Simulation summary

r2SCAN+D3(BJ) run on Cu4Sb4Se3STe4 [Pm], -2% biaxial strain in the (001) plane finished: average volume per atom = 24.5 Å^3/atom
MACE-MPA-0 (machine-learned potential) run on magnesium lanthanum iridium germanide (MgLaIrGe2) [F222], F222 order finished: formation energy from the elements = -0.67 eV atom⁻¹
optB86b-vdW run on C18H12AgS12 [P-1] finished: average DOS within approximately ±0.4 eV of the Fermi level = 0.136 states/eV per atom
r2SCAN meta-GGA run on lanthanum(III) fluoride [P63/mmc] finished: average volume per atom = 13.7 Å^3/atom [observed: volume 13.70 Å³/atom (diffraction)]
r2SCAN meta-GGA run on Ti-Cu-Al compound TiCu3Al8 [C222], at 6 GPa finished: longest Ti bond length in the first coordination shell = 2.594 Å, relative volume change = -5.395 %
DFT-LDA run on AuAg4 [I4/m] finished: average volume per atom = 16.1 Å^3/atom
GW (G₀W₀@HSE06) run on Nb2PbO6 [C2/c] finished: calculated minimum direct band gap = 4.671 eV
r2SCAN meta-GGA run on Y-Sc-Au compound YSc2Au3 [P4/mmm] finished: average volume per atom = 20.6 Å^3/atom
BEEF-vdW run on Ta-W-Ga compound Ta2W3Ga [Cmmm] finished: calculated bandgap = 0.00 eV
MACE-MPA-0 (machine-learned potential) run on Ga3AlPBi3 [Pmm2] finished: K_0 = 47 GPa
MACE-MPA-0 (machine-learned potential) run on TaMnRh6 [P4/mmm] finished: arithmetic mean of the Voigt and Reuss shear moduli = 127.7 GPa, VRH-averaged elastic modulus E = 325.4 GPa, elastic stiffness constant C11 = 427.4 GPa, elastic stiffness constant C12 = 110.8 GPa, elastic stiffness constant C13 = 179.9 GPa, elastic stiffness constant C33 = 369.7 GPa
PET-OMAD-S (machine-learned potential) run on SnGe9Si2 [P-4m2] finished: formation energy from the elements = 0.03 eV atom⁻¹
r2SCAN meta-GGA run on alpha-magnesium pyrovanadate [P21/c], -2% uniaxial strain along [010] finished: minimum optical phonon frequency ω_min at the Γ point (imaginary modes negative) = 116.0 cm^-1
HISS run on sodium hydroselenide [P21/m], +2.25% shear strain between [001] and [010] finished: electron band mass = 0.29 m0
DFT (PBEsol) run on V-Mn-Al compound VMnAl2 [P4/mmm], +3% biaxial strain in the (001) plane, other dimensions held finished: strain-induced change in total energy = 23.44 meV atom⁻¹, avg. in-plane stress (+ = tension) = 8.889 GPa
HSE06 hybrid DFT run on Ti5Cu6Al [Immm], -0.8% biaxial strain in the (010) plane finished: average DOS within approximately ±0.4 eV of the Fermi level = 0.441 states/eV per atom, spin polarization near the Fermi level = -0.73 %, maximum site-projected spin moment = 1.105 μ_B